First-principles data

| Formula | Space group | System | expt. | Theory | Remark | Result |
|---|---|---|---|---|---|---|
| rock-salt PbSe | Fm-3m | neutral Pb vacancy, 32-atom cell, Se-rich | - | GGA-PBE | doubtful | energy of formation 1.1 eV |
| half-Heusler TiPtGe | F-43m | (110) surface, 10.6 Å film | - | GGA-PBE | - | ionization energy 4.3 eV |
| Nb2Mn | - | (0001) film, about 11 Å thick ({111} on the underlying cubic axes), with Zr for the outermost Nb | - | GGA-PBE | - | average DOS within approximately ±0.2 eV of the Fermi level 1.039 states/eV per atom |
| CaAl2Si2-type BaCd2As2 | - | - | - | r²SCAN | - | V/N 28 Å^3/atom |
| calcium cobalt arsenide (CaCo2As2) | - | (101) thin film, about 11 Å thick (on the ordered crystal's own axes), with Ge for the outermost As | - | GGA-PBEsol | - | average DOS within approximately ±0.2 eV of the Fermi level 0.824 states/eV per atom |
| CoBr2Cl | Cmcm | - | - | rev-vdW-DF2 | - | average distance between Br and its 2 nearest neighbours 2.397 Å |
| cadmium chloride (CdCl2) | R-3m | - | band gap = 6.4 eV (single crystal, near-normal-incidence reflectance) | HSE06@PBE | - | calculated E_gap 4.8 eV |
| In2AsSb | R3m | (11-20) surface, 11.2 Å film | - | GGA-PBEsol | - | mean distance to the closest neighbouring atom 2.693 Å; slab thickness between the outermost nuclei 9.862 Å; min. internuclear distance 2.605 Å |
| SrMgC2O6 | Pmc2_1 | - | - | HSE03 | - | calculated E_gap 6.0 eV |
| Li3Ga2 intermetallic | R-3m | neutral Li on the Ga site (LiGa), 35-atom cell, Ga-rich | - | GGA-PBEsol | - | energy of formation 1.3 eV |
| CdAg intermetallic | P4/mmm | - | CdAg (Pm-3m): volume = 18.46 Å³/atom (diffraction) | vdW-DF-C09 | - | V/N 18 Å^3/atom |
| gallium sulfide (GaS) | - | Br substitutional on S (BrS) in a sheet, 1 in 18 | - | GGA-PBEsol | - | lattice parameter along the a axis 3.603 Å; vertical height h between the lowest and highest atoms 5.224 Å; average of the 3 shortest interatomic distances from the doping site 2.685 Å; change in the in-plane area per atom 0.462 % |
| cinnabar-type HgO | - | neutral native Hg interstitial (Hg_i), 24-atom cell | undoped HgO (Pnma): band gap = 1.9 eV (powder) | PBE+D3(BJ) | - | calculated largest spacing between adjacent energy levels near the Fermi level 0.239 eV; calculated ε(lowest unoccupied) − ε(highest occupied) 0.041 eV |
| indium gallium aluminum antimonide (In2Ga2AlSb5) | R3m | (11-20) surface plane, 6.8 Å film | - | GGA-PBE | - | surface energy per unit area 0.4 J/m2 |
| Al3In | I4/mmm | (100) surface, 4.2 Å film | - | GGA-PBEsol | - | average DOS within approximately ±0.2 eV of the Fermi level 0.541 states/eV per atom |
| Al2PAs | P3m1 | - | - | GGA-PBEsol | - | lattice parameter along the a axis 3.937 Å; cell parameter along the c axis 6.468 Å |
| magnesium zinc oxide (Mg3Zn5O8) | P3m1 | neutral Zn on the Mg site (ZnMg) (site 2 of 3), 48-atom cell, from the pure elements | - | PBE+D3(BJ) | doubtful: it includes the strain energy of another functional's geometry | energy of formation 2.3 eV |
| TiAu2 intermetallic | I4/mmm | (100) surface plane, 3.4 Å film | - | MACE-MPA-0 (machine-learned potential) | - | surface energy per unit area 1.3 J/m2 |
| magnesium indium antimonide (MgIn2Sb) | Cm | (010) surface plane, 8.2 Å film | - | GGA-PBEsol | - | mean distance to the closest neighbouring atom 2.968 Å; slab thickness between the outermost nuclei 7.254 Å; min. internuclear distance 2.902 Å |
| hafnium zirconium nitride (HfZrN2) | C2/m | C substitutional on N (CN) (next to 2 Hf and 4 Zr), 12.5% C | - | r²SCAN | - | lattice parameter along the a axis 10.68 Å; unit-cell parameter b 3.228 Å; cell parameter along the c axis 5.614 Å; average of the 6 shortest interatomic distances from the doping site 2.261 Å; lattice volume change on a per-atom basis 1.073 % |
| AgCuSn intermetallic | I4/mmm | (001) surface plane, 6.4 Å film | - | GGA-PBE | - | mean distance to the closest neighbouring atom 2.729 Å; slab thickness between the outermost nuclei 3.624 Å; min. internuclear distance 2.703 Å |
| InGaAlAs3 | P3m1 | (11-20) surface, 8.3 Å film | - | PBEsol+D3 | - | electron affinity (EA) 4.0 eV |
| barium tin fluoride (BaSnF4) | - | neutral Sn vacancy (VSn) in a sheet, 24-atom cell, from the pure elements | - | GGA-PBEsol | doubtful | energy of formation 3.3 eV |
| Li2CoCl4 | Cmmm | Cu substituting for Co, 1 in 4 | - | GGA-PBE | - | lattice parameter along the a axis 7.335 Å; unit-cell parameter b 10.28 Å; cell parameter along the c axis 3.625 Å; average of the 6 shortest interatomic distances from the doping site 2.496 Å; lattice volume change on a per-atom basis -0.053 % |